DFT results

one-dimensional long-period superstructure PdCu3 (space group P4/mmm) | GGA-PBE | density of states within about 0.4 eV of the Fermi energy 0.280 states/eV per atom
α-quartz germanium oxide | SevenNet-l3i5 (machine-learned potential) | V/N 14.4 A^3/atom; vs experiment: volume = 13.53 Å³/atom (diffraction)
InGaPSb (space group Pmm2), -2.4% biaxial strain in the (001) plane | DFT-LDA (remark: without LO-TO splitting) | top zone-centre optical mode 324 cm^-1
molybdic oxide-II (space group P21/m) | rev-vdW-DF2 | theoretical minimum direct band gap 2.634 eV; vs experiment: MoO3 (orthorhombic alpha-MoO3, Pnma): smallest direct gap = 3.2 eV (nanostructure, diffuse reflectance spectroscopy)
SnHf3O8 (space group P3m1), +1.5% biaxial strain in the (0001) plane | DFT-LDA | relative change in the (0001) interplanar spacing -2.093 %
LiNbSO (space group Pmm2) | r²SCAN (remark: doubtful: it includes the strain energy of another functional's geometry) | formation energy per atom -1.63 eV per atom
Mn2AlGa2 (space group Cmmm) | DFT-LDA | density of states within about 0.2 eV of the Fermi energy 0.675 states/eV per atom | spin polarization around the Fermi energy -25.43 % | largest atomic spin magnetic moment 2.390 μB
NaSbTe2 (space group R-3m) | LAK | V/N 33.2 A^3/atom